First-principles data

1. wurtzite boron monophosphide, at a pressure of 8 GPa: CHGNet 0.3.0 (machine-learned potential) volume 11.2 Å^3/atom; vs experiment: BP (F-43m) at ambient pressure: volume 11.77 Å³/atom (diffraction)